DFT results

Compound	Symmetry	Case	Theory	Remark	Result	experiment
3R-copper scandium oxide	-	-	PBEsol	without LO-TO splitting	highest-frequency Γ mode without LO–TO splitting 697 cm⁻¹	-
fluorite calcium difluoride	-	at 10 GPa	PBEsol	-	volume per atom 12.1 Å^3/atom	CaF2 (Fm-3m) at ambient pressure: volume = 13.58 Å³/atom (diffraction)
CuAu-ordered Ga$_{0.5}$Al$_{0.5}$N	-	-	PET-OMAD-S (machine-learned potential)	-	stiffness matrix element C44 150.4 GPa; VRH Poisson's ratio 0.262; calculated Vickers hardness (empirical relation) 16.10 GPa; longitudinal sound velocity v$_l$ (polycrystalline) 8.352 km s⁻¹; polycrystalline transverse sound velocity 4.745 km s⁻¹; θ$_D$ from the mean sound velocity 707.7 K	-
ordered Al$_{0.75}$Ga$_{0.25}$Sb	P-43m	-	LDA	-	volume per atom 28.2 Å^3/atom	-